Simulation summary

- Cr4AlCuS8 in No. 216: PBEsol+DMFT at 600 K with a fixed double counting, paramagnetic DMFT spectral gap in the paramagnetic state 1.0 eV, largest single-axis instantaneous local moment from dynamical mean-field theory 3.34 μ_B, DMFT local moment m_loc on long timescales 3.12 μ_B
- cubic AlAs: G0W0 from r²SCAN minimum direct G0W0 band gap (r2SCAN starting point) 3.16 eV, G₀W₀/r²SCAN gap difference E_g(direct) − E_g(fundamental) 0.71 eV; vs measured: smallest direct gap = 3.01 eV (300 K)
- VZr2NaF11 in No. 12: r²SCAN+U largest site-resolved magnetic moment 2.27 μ_B, μ_0M_s 0.00 T, energy advantage of parallel spin alignment over the best alternative arrangement -1 meV per magnetic atom
- Ga2SiSe in Pna21: r²SCAN+rVV10 incompressibility 66 GPa
- Fe7O8 in No. 2: r²SCAN+U cell volume per atom 10.6 Å³ per atom
- MoO3 in R3m: r2SCAN meta-GGA formation enthalpy -2.05 eV atom⁻¹; vs measured: MoO3 (Pnma): formation enthalpy = -745.3 kJ/mol (298 K, Kubaschewski thermochemical tables)
- Ga2ZnGeN4 in No. 121: HSE06 hybrid DFT computed minimum direct energy gap 3.04 eV; vs measured: Ga2ZnGeN4 (alloy, P63mc): band gap = 3.02 eV
- RaBiO2I in Cmcm, (010) surface: r²SCAN+rVV10 ionization potential (IP) 6.59 eV